Compound; Symmetry; Case; Method; Remark; Result; experimental value
NaBiO2; R-3m; -; r²SCAN+rVV10; -; calculated band gap 1.30 eV; -
calcium chromite; C2/m; -; r²SCAN+U; -; bulk modulus 139 GPa; CaCr2O4 (Pnma): bulk modulus = 183 GPa (295 K, synchrotron X-ray diffraction to 16.2 GPa)
BiNbSe4; P63/mmc; -; r²SCAN+rVV10; the magnetic order is undecided; net moment 0.00 μB per atom; -
Mo2Se5; C2/m; -; r²SCAN+rVV10; -; volume 22.2 Å³ per atom; -
Ag3GaSnO5; P2/c; -; r²SCAN+rVV10; -; volume 13.2 Å³ per atom; -
Si3O5NH; Cm; -; r²SCAN+rVV10; -; net moment 0.00 μB per atom; -
Ag2HgZnCl4; I-42m; -; r2SCAN; -; volume 26.9 Å³ per atom; -
ScAlSiO5; P-1; -; r2SCAN; -; volume 11.4 Å³ per atom; -
MnCo20Al2B7; Fm-3m; -; r2SCAN; -; bulk modulus 240 GPa; -
MgCrS2; C2/c; -; r2SCAN; -; "spin polarisation of a current along its best direction 0.00 %; largest altermagnetic splitting 0.00 eV; mean altermagnetic splitting 0.000 eV; lead of the best altermagnetic order over the best other -15.3 meV per magnetic atom"; -
PdAl2O4; P42/mcm; -; r2SCAN; -; energy of formation -2.37 eV per atom; -
Ra4ThMo2O12; R-3m; -; r2SCAN; -; net moment 0.00 μB per atom; -
La2ZnRhSe6; P1; ISPIN = 1; r²SCAN+rVV10; -; "density 6.35 g/cm³; cohesive energy 4.63 eV/atom"; -
V11MnGa6N6; P31m; double counting: following, bands: r2scan, kelvin: 600; r²SCAN+DMFT at 600 K, paramagnetic; -; "paramagnet's gap by DMFT 0.0 eV; lasting local moment by DMFT 3.20 μB; instantaneous local moment by DMFT 3.53 μB"; -
MgSn2VO6; R-3; -; r²SCAN+U; -; "largest atomic moment 1.55 μB; magnetisation 0.00 T; lead of parallel spins over the best other order -2 meV per magnetic atom"; -
SrFeSi2O6; I4/m; -; r²SCAN+U; -; "largest atomic moment 3.44 μB; magnetisation 0.00 T; lead of parallel spins over the best other order -14 meV per magnetic atom"; -
Ni2Pd3; R-3m; -; r2SCAN; -; volume 13.6 Å³ per atom; -
K3LiSiO4(1 0 -1); P21/c; -; r2SCAN; -; surface energy 0.48 J/m²; -
CoTa2O7; P-1; -; r²SCAN+U+rVV10; -; "largest atomic moment 0.30 μB; magnetisation 0.00 T"; -
ErYO2(SeO4); P-1; -; r²SCAN+rVV10; -; "density 5.98 g/cm³; energy above competing phases -3 meV/atom"; -
tricobalt tetraselenide(11-22); P-31m; -; r2SCAN; -; surface energy 0.67 J/m²; -
Cu4Mn3FeIn8O20; Pm; -; r²SCAN+U; -; energy of formation -1.67 eV per atom; -
Y4B3; P-31m; -; r2SCAN; the magnetic order is undecided; net moment 0.03 μB per atom; -
BaPd6TiS8; Pm-3; -; r2SCAN; -; energy of formation -0.84 eV per atom; -